DFT results

| Compound | Symmetry | Case | lab value | Method | Remark | Result |
|---|---|---|---|---|---|---|
| rock-salt CaO with 8 Be for Ca in 16 formula units | - | one quasi-random cell, stress-free, space group P1, pseudocubic axes a ≤ b ≤ c | - | DFT-LDA | not checked against measurements; the rock-salt cell is probably only metastable; the rock-salt cell is partly reconstructed | length of lattice vector a 4.394 Å; unit-cell edge length b 4.449 Å; unit cell parameter c 4.651 Å; unit-cell volume per formula unit (V/Z) 22.70 Å³; maximum lattice angle deviation from 90° 2.7 ° |
| zb-ZnO with 2.08% S on the anion sublattice | - | no applied stress or strain, modeled with a Zn48O47S cell | - | DFT-LDA | not checked against measurements | unit-cell dimension a 4.506 Å |
| Ca-Si co-doped h-BN-like AlN (16.7% Ca, 16.7% Si of cation sites), constrained to be planar | - | epitaxially strained to the (0001) plane of the wurtzite phase at +3% biaxial strain, single Al32Ca8Si8N48 SQS | - | DFT-LDA | not checked against measurements | unit-cell dimension a 3.257 Å; c lattice parameter 4.358 Å |
| Ca-Ti co-doped h-BN-like AlN (8.33% Ca, 8.33% Ti of cation sites), constrained to be planar | - | epitaxially strained to the (0001) plane of the wurtzite phase at +3% biaxial strain, single Al40Ca4Ti4N48 SQS | - | DFT (r2SCAN) | not checked against measurements | unit-cell dimension a 3.279 Å; c lattice parameter 4.341 Å |
| perovskite SrZrO3 with 1 Sr replaced by Cd in a supercell of 8 formula units | - | relaxed to zero stress, space group Pm, pseudocubic lattice a ≤ b ≤ c | - | r2SCAN+rVV10 | not checked against measurements | length of lattice vector a 4.075 Å; unit-cell edge length b 4.088 Å; unit cell parameter c 4.093 Å; unit-cell volume per formula unit (V/Z) 68.17 Å³; average inter-octahedral bond angle at the shared anions 153.7 °; maximum lattice angle deviation from 90° 0.3 ° |
| polar orthorhombic (Pca21) Hf0.5Zr0.5O2 with Se on 6.25% of the anion sites | - | stress-free, one quasi-random Hf16Zr16O60Se4 cell | - | DFT-LDA | not checked against measurements | unit-cell dimension a 5.246 Å; cell parameter b 5.123 Å; c lattice parameter 5.050 Å |
| rocksalt-structured GaN with 16.7% of its cation sites taken by Be and 16.7% by Zr | - | cell and ions relaxed to zero stress, single Ga32Be8Zr8N48 SQS cell | - | DFT (PBEsol) | not checked against measurements | unit-cell dimension a 4.318 Å |
| wurtzite Zn0.67Mg0.33O with Ga on 8.33% of the cation sites and compensating vacancies on 4.17% of the cation sites | - | stress-free, one quasi-random Zn26Mg16Ga4O48 cell | - | DFT (r2SCAN) | not checked against measurements | unit-cell dimension a 3.251 Å; c lattice parameter 5.115 Å |
| NaCl-type CaO with 2 Ba substituted for Ca per 16 formula units | - | one quasi-random cell, stress-free, space group Fmmm, pseudocubic axes a ≤ b ≤ c | - | DFT (PBEsol) | not checked against measurements | length of lattice vector a 4.870 Å; unit-cell edge length b 4.870 Å; unit cell parameter c 4.873 Å; unit-cell volume per formula unit (V/Z) 28.90 Å³; maximum lattice angle deviation from 90° 0.3 ° |
| rocksalt-structured Al0.67Sc0.33N with 4.17% of its cation sites taken by Zn and 4.17% by Hf | - | cell and ions relaxed to zero stress, single Al28Sc16Hf2Zn2N48 SQS cell | - | r2SCAN+rVV10 | not checked against measurements | unit-cell dimension a 4.249 Å |
| BeO in the flat-layer P6_3/mmc-type hexagonal structure (planarity imposed), 8.33% of cation sites occupied by Mg | - | cell and ions relaxed to zero stress, single Be44Mg4O48 SQS cell | - | DFT (PBEsol) | not checked against measurements | unit-cell dimension a 2.763 Å; c lattice parameter 4.813 Å |
| Be-Sn co-doped h-BN-like GaN (25% Be, 25% Sn of cation sites), constrained to be planar | - | cell and ions relaxed to zero stress, single Ga24Be12Sn12N48 SQS cell | - | DFT (PBEsol) | not checked against measurements | unit-cell dimension a 3.276 Å; c lattice parameter 4.892 Å |
| NaCl-type GaN with Fe substituting 8.33% of the cations | - | cell and ions relaxed to zero stress, single Ga44Fe4N48 SQS cell | - | DFT-LDA | not checked against measurements; an electronic state is unsure | unit-cell dimension a 4.170 Å |
| anatase-phase TiO2 in which 1 Zn and 1 W replace Ti atoms in a cell of 16 formula units | - | minimum-energy arrangement among those tried, cell and ions relaxed to zero stress, Pmm2, a ≤ b along the undistorted anatase axes | - | r2SCAN+rVV10 | not checked against measurements | length of lattice vector a 3.778 Å; unit-cell edge length b 3.788 Å; unit cell parameter c 9.591 Å; unit-cell volume per formula unit (V/Z) 34.32 Å³ |
| sphalerite-structure AlN:(Li,Hf) with 4.17 at.% Li and 8.33 at.% Hf relative to all cations | - | cell and ions relaxed to zero stress, single Al42Hf4Li2N48 SQS cell | - | r2SCAN+rVV10 | not checked against measurements | unit-cell dimension a 4.423 Å |
| intermetallic CuAl2 | I4/mcm, tetragonal | crystal structure: C16 | a = 6.067, c = 4.877 Å (diffraction) | DFT (PBEsol) | - | length of lattice vector a 5.997 Å; unit-cell parameter c 4.826 Å |
| layered hexagonal (held flat) GaN with Li on 8.33% of the cation sites and Zr on 16.7% of the cation sites | - | stress-free, one quasi-random Ga36Zr8Li4N48 cell | - | r2SCAN+rVV10 | not checked against measurements | unit-cell dimension a 3.401 Å; c lattice parameter 4.625 Å |
| sphalerite-structure GaN:(Li,Nb) with 4.17 at.% Li and 4.17 at.% Nb relative to all cations | - | cell and ions relaxed to zero stress, single Ga44Li2Nb2N48 SQS cell | - | r2SCAN+rVV10 | not checked against measurements | unit-cell dimension a 4.507 Å |
| sphalerite-structure AlN:(B,Lu) with 4.17 at.% B and 4.17 at.% Lu relative to all cations | - | cell and ions relaxed to zero stress, single Al44B2Lu2N48 SQS cell | - | DFT (r2SCAN) | not checked against measurements | unit-cell dimension a 4.372 Å |
| wurtzite-type GaN containing 4.17 at.% substitutional arsenic on an anion basis | - | no applied stress or strain, modeled with a Ga48N46As2 cell | - | DFT (r2SCAN) | not checked against measurements | unit-cell dimension a 3.217 Å; c lattice parameter 5.238 Å |
| layered hexagonal (held flat) GaN with Mg on 8.33% of the cation sites and Si on 8.33% of the cation sites | - | clamped to the wurtzite phase's (0001) plane at -2% biaxial strain, one quasi-random Ga40Mg4Si4N48 cell | - | DFT-LDA | not checked against measurements | unit-cell dimension a 3.084 Å; c lattice parameter 5.226 Å |
| sphalerite-structure GaN:(Zn,Sn) with 16.7 at.% Zn and 16.7 at.% Sn relative to all cations | - | cell and ions relaxed to zero stress, single Ga32Zn8Sn8N48 SQS cell | - | DFT (r2SCAN) | not checked against measurements | unit-cell dimension a 4.588 Å |
| polar Pca2₁ phase of Hf0.5Zr0.5O2 with 3.12 cat.% Y and 3.12 cat.% P | - | cell and ions relaxed to zero stress, single Hf15Zr15YPO64 SQS cell | - | r2SCAN+rVV10 | not checked against measurements | unit-cell dimension a 5.266 Å; cell parameter b 5.047 Å; c lattice parameter 5.083 Å |